Benchmark for Yb5Pb3 (P63/mcm)

Volume. Calculations give 31.2 Å³/atom with r2SCAN. Measurements give 32.61 Å³/atom (diffraction).

Formation energy. Calculations give -0.652 eV/atom with r2SCAN. In the lab it is -462 kJ/mol, or -0.598 eV/atom (formation enthalpy, 298 K, Knudsen effusion mass spectrometry).